Simulation summary

Formula, Symmetry, Case, Method, Remark, Result, experimental value
MoS2, -, "sheet, +0.75% uniaxial strain along a shortest lattice vector", GGA-PBEsol, without LO-TO splitting, maximum zone-center phonon frequency (no LO-TO splitting) 471 cm-1, -
Sn4P3, R-3m, +0.75% uniaxial strain along [11-20], rev-vdW-DF2, -, computed E_g 0.0 eV, -
CuTaO3, #63, -, r2SCAN+rVV10, -, computed E_g 1.4 eV, "CuTaO3 (R-3c): band gap 2.23 eV (powder, diffuse reflectance)"
VFe5Sn2Ge2, #8, -, GGA-PBE, -, volume 15 A^3/atom, -
fluorite-type PtGa2, #225, -, SevenNet-0 (machine-learned potential), -, volume 18 A^3/atom, volume 17.21 Å³/atom (diffraction)
NbCrSe2, #187, "(10-10) biaxial strain, ε = +1%", GGA-PBEsol, not the ground state, volume 21 A^3/atom, -
Li7MnAs4, #111, -, GGA-PBE, -, magnetization M 0.2 μB per atom, -
NaLa2FeO6, #148, "(11-20) biaxial strain, ε = +2%", vdW-DF-cx, -, magnetization M 0.3 μB per atom, -
YCd3, #225, -, GGA-PBEsol, -, lattice parameter along the a axis 7.047 Å; D_calc 8.088 g/cm3; average nearest-neighbor distance 3.052 Å, a = 7.412 Å (diffraction)
Cs4Au6S5, #157, -, r²SCAN, -, hole eff. mass (directional harmonic avg.) 2.628 m_0, -
CdHgZnS3, #156, "(0001) biaxial strain, ε = -3.6%", GGA-PBEsol, -, out-of-plane strain normal to (0001) 3.048 %, -
Ga3AsSb2, #156, -, LDA, -, E_form -0.2 eV per atom, -
GeSb2Se4, -, sheet, MS2, doubtful, IP 4.9 eV, -
InGaSbBi, #160, -, GGA-PBEsol, -, lattice parameter along the a axis 4.587 Å; unit-cell edge length c 87.81 Å; D_calc 6.418 g/cm3; average nearest-neighbor distance 2.759 Å, -
SiS2 (silicon(IV) sulfide), #5, -, PBE+D3, -, average electron effective mass 0.64 m_0, -
InAsO4 (indium orthoarsenate), #152, "(0001) biaxial strain, ε = +2.4%", HSE06@PBE, -, computed E_g 4.2 eV, -
NbBr5, I4/m, -, optB88-vdW, doubtful, hole eff. mass (directional harmonic avg.) 1.959 m_0, -
Li2NbBiO6, R3, -, LDA, -, lattice parameter along the a axis 5.294 Å; unit-cell edge length c 13.97 Å; D_calc 6.051 g/cm3; average nearest-neighbor distance 1.999 Å; d_min(Li–first shell) 2.077 Å; distance from lithium to the furthest atom in its first coordination sphere 2.265 Å, -
CrTaC2, #166, without spin polarization, GGA-PBEsol, -, volume 10 A^3/atom, -
Cu3Ag3Sn2, #25, -, MACE-MPA-0 (machine-learned potential), -, volume 17 A^3/atom, -
InGa2AlO6, #146, -, r²SCAN, -, hole eff. mass (directional harmonic avg.) 1.681 m_0; G_Hill 100.4 GPa; VRH Young's modulus 260.4 GPa; elastic stiffness c11 395.3 GPa; elastic stiffness c12 173.1 GPa, -
ordered Sn0.125Si0.375Ge0.5, #160, "-2.25% biaxial strain parallel to (0001), zero out-of-plane strain", SevenNet-l3i5 (machine-learned potential), -, elastic strain energy 12.65 meV per atom; average in-plane stress (tensile positive) -4.050 GPa, -
ScTaO4 (scandium orthotantalate), #14, "(001) biaxial strain, ε = -1.2%", GGA-PBE, -, computed E_g 3.8 eV, -
wurtzite ZnS, P63mc, -, LDA, -, G_Hill 36.72 GPa; VRH Young's modulus 96.51 GPa; elastic stiffness c11 137.9 GPa; elastic stiffness c12 65.91 GPa; elastic stiffness c13 51.68 GPa, "shear modulus 33.3 GPa (single crystal), Young's modulus 87.3 GPa (single crystal), C11 124 GPa (single crystal, ultrasonic), C12 66.3 GPa, C13 50.9 GPa"